First-principles data

DFT-LDA run on rock-salt AlAs (Fm-3m) finished: heat of formation = -0.26 eV atom⁻¹; vs expt.: AlAs (F-43m): formation enthalpy -27.8 kcal/mol (298 K)
MACE-MPA-0 (machine-learned potential) run on Ge13Si3 (Cm) finished: heat of formation = 0.01 eV atom⁻¹
r²SCAN+D3(BJ) run on Sc2Bi2AsCl (P3m1) finished: heat of formation = -0.73 eV atom⁻¹
r2SCAN meta-GGA run on Bi2RuFeO6 (R3) (remark: doubtful: it includes the strain energy of another functional's geometry) finished: heat of formation = -1.26 eV atom⁻¹
RPBE run on SnSSe, 2D slab finished: heat of formation = -0.30 eV atom⁻¹
rSCAN run on KSrAl7Ge (P4mm) (remark: doubtful: it includes the strain energy of another functional's geometry) finished: heat of formation = -0.17 eV atom⁻¹
revTPSS run on BiSbSeTe2 (Imm2) (remark: doubtful: it includes the strain energy of another functional's geometry) finished: heat of formation = -0.04 eV atom⁻¹
DFT (PBE) run on rock-salt AlSb (Fm-3m) finished: heat of formation = 0.04 eV atom⁻¹; vs expt.: AlSb (F-43m): formation enthalpy -50.2 kJ/mol
PET-MAD-S 1.6 (machine-learned potential) run on GePb2C3 (P3m1) (remark: doubtful: it includes the strain energy of another functional's geometry) finished: heat of formation = 1.45 eV atom⁻¹
DFT (PBEsol) run on Sc2AlGa3N6 (P2/m) finished: heat of formation = -0.94 eV atom⁻¹
DFT (PBEsol) run on Lu2GaScS6 (P-6m2) (remark: doubtful: it includes the strain energy of another functional's geometry) finished: heat of formation = -1.55 eV atom⁻¹
DFT (PBE) run on byströmite (MgSb2O6) (remark: doubtful: it includes the strain energy of another functional's geometry) finished: heat of formation = -1.73 eV atom⁻¹; vs expt.: formation enthalpy -1733 kJ/mol (at 298 K, from the Gibbs energy and entropy)
DFT (PBE) run on Mn4Fe8Ge3Si (R-3m) finished: heat of formation = -0.16 eV atom⁻¹
DFT-LDA run on NiCu3 (P4/mmm) finished: heat of formation = 0.01 eV atom⁻¹
DFT-LDA run on SiZrGe2O8 (Pmm2) (remark: doubtful: it includes the strain energy of another functional's geometry) finished: heat of formation = -2.41 eV atom⁻¹
MACE-MPA-0 (machine-learned potential) run on B2AlP2Sb (P3m1) finished: heat of formation = -0.01 eV atom⁻¹